Calculated properties

tetragonal Cu2ZnI4 (copper zinc iodide) (P-42m) was studied in LDA (VWN), where its calculated electronic band gap equals 1.27 eV. When Cu2ZnI4 (I-42m) is measured, the band gap is 3.1 eV (film, optical absorption).

Within HSE, monoclinic Pb2ZnO2I2 (C2/m) (same cell size and shape as Pb2CdO2I2) is found to have a calculated electronic band gap of 3.20 eV.

anti-ThCr2Si2-type La2BiO2 was studied in HSE12s, where its calculated electronic band gap equals 0.00 eV.

tetragonal Y2TiMoO8 (yttrium titanium molybdenum oxide) (I-4) was studied in PBEsol+U, where its calculated electronic band gap equals 2.48 eV.

triclinic LiTaO3 (lithium tantalum oxide) (P-1) was studied in HSE, where its calculated electronic band gap equals 5.91 eV. In the lab, LiTaO3 (R3c) shows a band gap of 4.64 eV (optical absorption edge).

Within HSE, rhombohedral Mg7S5SeTe (R3m) is found to have a calculated electronic band gap of 0.82 eV.

Within N12, tetragonal Mg-Nb-Pd compound Mg2NbPd3 (P4/mmm) (+2% biaxial strain in (100), no Poisson relaxation) is found to have a calculated electronic band gap of 0.00 eV.

tetragonal BaLaS2F (P4/nmm) was studied in revPBE0, where its calculated electronic band gap equals 2.19 eV.

Ag5Al (P4/mmm) was studied in r²SCAN+rVV10, where its calculated electronic band gap equals 0.00 eV.

Within HSE, monoclinic CaZn2PI3 (Pm) is found to have a calculated electronic band gap of 3.33 eV.

Within r²SCAN, NbCo2Zn (Fm-3m) (-1.2% biaxial strain in the (001) plane) is found to have a calculated electronic band gap of 0.00 eV.

Within HSE, tetragonal Cd-La-Zn-In compound CdLaZnIn2 (I-4m2) is found to have a calculated electronic band gap of 0.00 eV.

A15 Nb3Sn was studied in PBEsol+DMFT, where its calculated electronic band gap equals 0.00 eV. In the lab, it shows a band gap of 0 eV (A15, a metal, no gap).

Na2K2SSe (P4mm) was studied in evGW0@r²SCAN, where its calculated electronic band gap equals 3.38 eV.

tetragonal Pd-Pt compound Pd5Pt (P4/mmm) was studied in WC, where its calculated electronic band gap equals 0.00 eV.

Within optB86b-vdW, monoclinic In3Al3P5Bi (Cm) is found to have a calculated electronic band gap of 0.34 eV.

Within HSE, tetragonal Y-Sc-In compound YScIn (P4/nmm) is found to have a calculated electronic band gap of 0.00 eV.

Ag2CuAl (Imm2) (on the lattice of Ag2CuIn) was studied in GGA-PBEsol, where its calculated electronic band gap equals 0.00 eV.

trigonal ZrNb3C2N2 (P3m1) was studied in HSE12+SOC, where its calculated electronic band gap equals 0.00 eV.

rhombohedral InAl5N4As2 (R3) (biaxial ε_∥ = +0.8%, (0001) plane) was studied in mBJ, where its calculated electronic band gap equals 1.57 eV.

Within HSE, orthorhombic Pb2CdS3 (lead cadmium sulfide) (Cmcm) is found to have a calculated electronic band gap of 1.10 eV.

Within HSE, In2SnS5 (P1) (on the lattice of In2SnSe5) is found to have a calculated electronic band gap of 2.41 eV.

monoclinic Ga2AlAsS3 (Cm) was studied in HSE, where its calculated electronic band gap equals 1.81 eV.

alpha-TeO2 (P4_12_12) was studied in DFT-LDA, where its calculated electronic band gap equals 2.94 eV. In the lab, it shows a band gap of 3.58 eV (powder, 295 K, diffuse reflectance).

BaN3Cl (P21/m) was studied in GGA-PBEsol, where its calculated electronic band gap equals 4.05 eV.

Within DFT-LDA, tetragonal TaSb2 (tantalum antimonide) (P4/nmm) is found to have a calculated electronic band gap of 0.00 eV. In the lab, TaSb2 (C2/m) shows a band gap of 0 eV (a metal, no gap).

tetragonal SrCu2GeP (I4mm) (same cell size and shape as SrPd2GeP) was studied in HSE, where its calculated electronic band gap equals 0.00 eV.

cubic Ba3AsCl3 (Pm-3m) (same cell size and shape as Sr3AsCl3) was studied in r²SCAN, where its calculated electronic band gap equals 0.67 eV.

elpasolite Cs2LiLaCl6 was studied in TASK, where its calculated electronic band gap equals 5.87 eV.

orthorhombic Zn3Cd2In2S8 (zinc cadmium indium sulfide) (F222) (biaxial ε_∥ = -3.6%, (001) plane) was studied in HSE, where its calculated electronic band gap equals 2.30 eV.

orthorhombic Hf4C3N (Cmmm) was studied in DFT-LDA, where its calculated electronic band gap equals 0.00 eV.

Within DFT-LDA, tetragonal In2CdF4 (indium cadmium fluoride) (I4/mmm) (biaxial ε_∥ = +3.6%, (001) plane) is found to have a calculated electronic band gap of 1.14 eV.